First-principles data

According to PW91, Ge$_{3}$N$_{4}$ (germanium(IV) nitride) in I$\bar{4}$3d has a volume of 12 Å³ per atom.
At the PET-OMat-S (machine-learned potential) level, AgF$_{6}$TiTl$_{2}$ in Fm$\bar{3}$m (+1% biaxial strain parallel to (001)) shows an energy relative to the unstrained cell of 0.491 meV/atom and a mean in-plane stress, positive in tension of 0.425 GPa.
At the BLYP level, MgPb$_{3}$Te$_{6}$Zn$_{2}$ in P3m1 shows a volume of 41 Å³ per atom.
At the SevenNet-l3i5 (machine-learned potential) level, La2CoO4 in I4/mmm (+1% biaxial strain in the (001) plane) shows an energy relative to the unstrained cell of 1.446 meV/atom and a mean in-plane stress, positive in tension of 1.691 GPa.
According to DFT (LDA), HfPtTe$_{6}$V in P3m1 has a net moment of 0.2 μB per atom.
According to SevenNet-0 (machine-learned potential), TiW in Pm$\bar{3}$m (remark: without LO-TO splitting) has a top optical phonon of 162 cm⁻¹.
According to RPBE, MoN$_{2}$Ti in P4/mmm has a density of states within about 0.2 eV of the Fermi level of 0.605 states/eV per atom and a mean Fermi velocity of 5.184 10⁵ m/s.
According to DFT (LDA), Ge$_{3}$O$_{8}$W in C2 has a lowest optical phonon at the zone centre (negative if imaginary) of 64.23 cm⁻¹.
According to GW (G0W0 from PBE), ordered ZrS$_{0.5}$Se$_{1.5}$ in P3m1 has a calculated band gap of 0.7 eV.
At the AM05 level, CsCl-type RuTa shows a volume of 15 Å³ per atom. Measurements on it find a volume of 16.19 Å³/atom (diffraction).
At the rVV10 level, WMoTe4 in Pm (+4.5% shear strain between [010] and [001]) shows a mean distance to the nearest neighbour of 2.779 Å, a shortest distance from Mo to its first shell of neighbours of 2.736 Å and a longest distance from Mo to its first shell of neighbours of 2.909 Å.
At the BLYP level, Na$_{2}$NbO$_{6}$Ta in Fm$\bar{3}$m shows a calculated smallest direct gap of 1.880 eV.
At the DFT-PBEsol level, cubic PbTiO3 in Pm-3m (started as Pmmm) shows an energy relative to the P4mm structure of 18.23 meV/atom.
At the PBE0@PBE level, InB2AlN4 in P3m1 shows a calculated smallest direct gap of 2.784 eV.
At the DFT-PBE level, NaBiS$_{2}$ (sodium bismuth sulfide) in I4$_{1}$/amd shows a calculated smallest direct gap of 0.991 eV. In the lab, NaBiS2 (alloy, Fm-3m) shows a band gap of 1.4 eV (nanostructure, optical absorption).
According to DFT-PBEsol, As$_{2}$Ga$_{3}$N in I$\bar{4}$m2 has a lowest optical phonon at the zone centre (negative if imaginary) of 63.05 cm⁻¹.
According to DFT-PBEsol, Fe2GaP in P21 (+4.5% biaxial strain in the (001) plane) has a longest distance from Ga to its first shell of neighbours of 2.926 Å and a strain normal to the (001) plane of -3.597 %.
According to DFT-r2SCAN, Ta2CN in Cm has an energy of formation of -0.8 eV per atom.
According to DFT-PBE, Al (aluminum) has a volume of 16 Å³ per atom. As measured, it has a volume of 16.60 Å³/atom (diffraction).
At the PBE+D3(BJ) level, VCl2 in C2/m shows a largest spin moment on one atom of 2.474 μB.
According to DFT-PBEsol, AsB$_{4}$NP$_{2}$ in Amm2 (4 GPa) has a volume of 10 Å³ per atom.
According to PBE+D3(BJ), WReS2Te2 in Pm has a density of 8.756 g/cm³, a mean distance to the nearest neighbour of 2.496 Å, a lattice constant a of 6.039 Å, a lattice constant b of 3.266 Å, a lattice constant c of 13.26 Å and a β of the conventional cell of 91.60 °.
At the DFT-PBEsol level, Sn4S5Se3 in Cm (-1.2% uniaxial strain along [010]) shows a lattice constant a of 12.87 Å, a lattice constant b of 7.327 Å, a lattice constant c of 7.466 Å, a density of 5.006 g/cm³, a mean distance to the nearest neighbour of 2.602 Å and a shortest distance from Se to its first shell of neighbours of 2.681 Å.
At the GW (G0W0 from LDA) level, 3C-silicon carbide in F$\bar{4}$3m ((001) in-plane biaxial strain of +1.5%, no out-of-plane cell relaxation) shows a calculated smallest direct gap of 5.627 eV. In experiments on unstrained SiC (cubic, F-43m), the smallest direct gap is 6.0 eV (300 K).
At the DFT-PBE level, Ga$_{3}$GdO$_{6}$ in Cm shows a largest spin moment on one atom of 6.763 μB.
According to DFT-PBE, spinel cadmium indate in Fd$\bar{3}$m (-2% biaxial strain parallel to (110)) has a density of 6.807 g/cm³, a mean distance to the nearest neighbour of 2.194 Å, a shortest distance from In to its first shell of neighbours of 2.190 Å, a longest distance from In to its first shell of neighbours of 2.214 Å and a strain normal to the (110) plane of 1.976 %. In the lab, unstrained CdIn2O4 (spinel, Fd-3m) shows a density of 6.92 g/cm³ (powder).
According to PBE+D3(BJ), SnSSe in P3m1 (+2.4% uniaxial strain along [1-100]) (remark: doubtful) has a hole mass (harmonic mean over directions) of 0.741 m_e.
According to DFT (LDA), N$_{5}$TaTi$_{2}$VZr in Imm2 (uniaxial strain ε = -1.5% along [001]) has a calculated band gap of 0.0 eV.
At the DFT-PBE level, B$_{2}$NP in R3m (-1% biaxial strain parallel to (0001)) shows a volume of 9 Å³ per atom.
According to DFT (LDA), Al$_{2}$GaN$_{4}$Y in Pm has a hole mass (harmonic mean over directions) of 2.349 m_e.
According to EAM (force field), hcp copper in P6$_{3}$/mmc (remark: without LO-TO splitting) has a top optical phonon of 260 cm⁻¹.
At the DFT-r2SCAN level, SiO$_{2}$ (silicon dioxide) in Pna2$_{1}$ (+2.25% shear, axes [100] and [010]) shows a calculated band gap of 6.2 eV. In experiments on unstrained SiO2 (phase not stated), the band gap is 9.0 eV (indirect).